DFT results

crystal, symmetry, case, method, result, experiment
tetragonal Zr₃Sb₄, I4/mmm, "Sc on the Zr site (Sc_Zr) (14-fold site), substituted fraction x = 1/15", PET-OMat-S (machine-learned potential), energy of substitution -0.07 eV, -
monoclinic Pt₅Ag₇, Pm, "neutral vacancy on the Ag sublattice (V_Ag) (site 6 of 7), 36-atom cell, Ag-rich growth conditions", DFT-PBEsol, energy of formation 1.33 eV, -
Sr4CaO5, I4/m, "(110) surface, 11.3 Å film", DFT-r2SCAN, surface energy σ 1.01 J m⁻², -
tetragonal spinel nickel(II) chromite, -, -, DFT-HSE06, largest atomic spin magnetic moment 2.891 μ_B, "NiCr2O4 (Fddd): ordered moment = 1.83 μB (for Ni, 2 K, neutron powder diffraction)"